First-principles data

Compound & Space group & Case & Method & Remark & Result & experiment \\
\hline
Nb₅Cu intermetallic & #123 & (101)-oriented surface, 12.4 Å thick & SG4 & - & DOS within ~0.2 eV of EF 1.030 states/eV per atom & - \\
LaPt₂Al₃ intermetallic & #191 & neutral vacancy on the La sublattice, 36-site supercell & PBEsol & - & DOS within ~0.4 eV of EF 0.516 states/eV per atom & - \\
copper molybdenum chloride Cu₂MoCl₆ & #148 & sheet, 2-layer & r2SCAN+D3(BJ) & - & ⟨dNN⟩ 2.232 Å; out-of-plane distance between the outermost atoms 8.699 Å; average interlayer spacing 5.805 Å & - \\
Cs₃TaS₂Se₂ & #42 & - & PBEsol & - & E_f -1.21 eV atom⁻¹ & - \\
InGa₃PAs₃ & #1 & (010)-oriented surface, 4.0 Å thick & PBEsol & - & ionization energy 5.28 eV & - \\
YAlO3 & Pnma & Sn substituting for Al, 1 in 8 & optB88-vdW & - & net μ_spin per cell 1 μB; max. atomic spin moment ms 0.331 μB & - \\
TiSiO₄ & #65 & (010)-oriented surface, 9.4 Å thick & rigid-ion Morse (force field) & - & surface energy σ 1.78 J m-2 & - \\
AgZnPO₄ & #82 & - & WC & - & cell volume per atom 14.0 Å³/atom & AgZnPO4 (P21/c): volume = 14.08 Å³/atom (296 K, diffraction) \\
VMo4 & C2/m & (001) surface, 8.0 Å film & HSE06 & - & computed energy gap 0.00 eV & - \\
francium lithium magnesium telluride FrLiMgTe₂ & #119 & (100)-oriented surface, 11.5 Å thick & BEEF-vdW & doubtful: the cells may differ in a second way, such as a distortion that only some of them made, so their differences needn't come from the stated change & ionization energy 4.64 eV & - \\
half-Heusler ZrIrAs & - & (110)-oriented surface, 12.9 Å thick & r²SCAN & - & ⟨dNN⟩ 2.588 Å; vertical distance between the film's topmost and bottommost nuclei 10.90 Å; minimum interatomic distance 2.480 Å & - \\
magnesium zinc nitride MgZn₂N₂ & #164 & (112̄0)-oriented surface, 9.9 Å thick & WC & - & computed direct gap Eg,dir 0.399 eV & - \\
YPt₂In intermetallic & #11 & - & PBEsol & without LO-TO splitting & highest Γ-point phonon frequency 179 cm-1 & - \\
Sc₂Fe₃Al intermetallic & #194 & (101̄0)-oriented surface, 4.3 Å thick & HSE06 & - & DOS within ~0.2 eV of EF 0.340 states/eV per atom; spin polarization near EF -20.31 %; max. atomic spin moment ms 2.678 μB & - \\
Mg₂LaPt₂ intermetallic & #10 & In on the Mg site, substituted fraction x = 1/12 & PBEsol & - & substitution energy E_sub 0.07 eV & - \\
zirconium selenide ZrSe₂ & #166 & sheet, 2-layer & N12-SX & - & electron affinity 4.90 eV & ZrSe2 (P-3m1): electron affinity = 5.02 eV ((001) face, photoemission threshold minus known band gap) \\
Hg₂ZnSTe₂ & #8 & Se on the Te site (site 2 of 4), substituted fraction x = 1/12 & SevenNet-0 (machine-learned potential) & - & substitution energy E_sub -0.25 eV & - \\
PtSSe & #6 & sheet, 1-layer slab & TM & - & electron affinity 4.37 eV & - \\
scandium titanium nitride Sc₄TiN₅ & #139 & (110)-oriented surface, 8.8 Å thick & optB88-vdW & - & computed energy gap 0.00 eV & - \\
Ta5VPt2 & P-4m2 & Cu substituting for Pt, 1 in 8 & PET-OMat-S (machine-learned potential) & - & substitution energy E_sub 2.22 eV & - \\
titanium vanadium molybdenum carbide Ti₂VMoC₄ & #160 & Hf on the Ti site (site 1 of 2), substituted fraction x = 1/8 & r2SCAN+SOC & doubtful: the cells may differ in a second way, such as a distortion that only some of them made, so their differences needn't come from the stated change & DOS within ~0.4 eV of EF 0.345 states/eV per atom & - \\
ordered BaSe₀.₂₅Te₀.₇₅ & #65 & - & r²SCAN & - & cell volume per atom 42.2 Å³/atom & - \\
ordered Rb₀.₅K₂.₅As & #156 & (112̄0)-oriented surface, 5.8 Å thick & GW (G0W0@r2SCAN) & - & computed direct gap Eg,dir 0.678 eV & - \\
TiNi6Zn & P4/mmm & - & r²SCAN & - & lattice parameter along the a axis 5.038 Å; c 3.528 Å & - \\